MnFe3B2 (Fmm2); PET-OMat-S (machine-learned potential); volume 9.0 Å³ per atom
MgF2 (Pa-3), at 8 GPa; PET-OMat-S (machine-learned potential); volume 9.8 Å³ per atom [experiment: MgF2 (P42/mnm) at ambient pressure: volume 10.88 Å³/atom (diffraction)]
Sn2Sb2Te5 (Cm); HSE06; volume 33.7 Å³ per atom
Zr4PtAu (P4/mmm); SOGGA; volume 19.8 Å³ per atom